How well do first-principles methods describe rhombohedral Cs4PbBr6?

Lattice constant c. Calculations give 16.8 Å with LDA, 17.24 Å with r2SCAN+rVV10, 17.56 Å with PBE, 17.39 Å with MS2, 17.48 Å with HSE06, 17.12 Å with HSE06+D3, 17.39 Å with r2SCAN0, 17.36 Å with SCAN, 17.53 Å with revPBE+D3, 17.14 Å with PBEsol, 17.47 Å with PBE0, 17.43 Å with r2SCAN, 17.76 Å with B3LYP and 17.35 Å with r2SCAN+D4. In the lab it is 17.299 Å (293 K, diffraction).

Bulk modulus. Calculations give 14.3 GPa with r2SCAN+rVV10. In the lab it is 10.5 GPa (single crystal, high-pressure single-crystal XRD).

Lattice constant a. Calculations give 13.96 Å with PBE0, 13.98 Å with HSE06, 13.22 Å with LDA, 13.63 Å with optB88-vdW, 14.3 Å with B3LYP, 13.76 Å with r2SCAN-L, 13.79 Å with LAK, 13.94 Å with revTPSS, 13.74 Å with SCAN, 13.56 Å with vdW-DF3-opt2, 14.06 Å with PBE, 13.52 Å with HSE06+D3, 13.6 Å with PBEsol and 13.83 Å with r2SCAN. Experiment gives 13.73 Å (diffraction).

Band gap. Calculations give 4.90 eV with PBEsol with ACBN0's U's, on the r2SCAN+rVV10 structure, 5.96 eV with G0W0@PBE, on the r2SCAN+rVV10 structure, 5.19 eV with B3LYP, 7.42 eV with CAM-B3LYP, on the r2SCAN+rVV10 structure, 5.14 eV with B3LYP, on the r2SCAN+rVV10 structure, 4.64 eV with HLE17, on the r2SCAN+rVV10 structure, 3.48 eV with r2SCAN with spin-orbit coupling, on the r2SCAN+rVV10 structure, 5.32 eV with TASK, on the r2SCAN+rVV10 structure, 6.37 eV with G0W0@HSE06, on the r2SCAN+rVV10 structure, 5.47 eV with PBE0, 4.77 eV with HSE06, 3.66 eV with rVV10, 4.70 eV with HSE06+D3 and 3.91 eV with PBE. Measurements give 3.94 eV (optical gap, single crystal, 295 K, optical absorption), 3.9 eV (optical gap, Pb2+ A-band transition energy) and 3.6 eV (optical gap, powder, 295 K, diffuse reflectance).

Volume. Calculations give 43.77 Å³/atom with r2SCAN, 41.89 Å³/atom with HSEsol, 45.34 Å³/atom with PW91, 44.79 Å³/atom with HSE06, 50.98 Å³/atom with RPBE, 45.59 Å³/atom with PBE, 44.71 Å³/atom with PBE0, 50.05 Å³/atom with revPBE, 41.58 Å³/atom with PBEsol, 43.64 Å³/atom with MS2, 38.51 Å³/atom with LDA, 43.7 Å³/atom with r2SCANh, 45.82 Å³/atom with vdW-DF2 and 41.81 Å³/atom with vdW-DF-cx. Measurements give 42.74 Å³/atom (293 K, diffraction) and 42.84 Å³/atom (diffraction).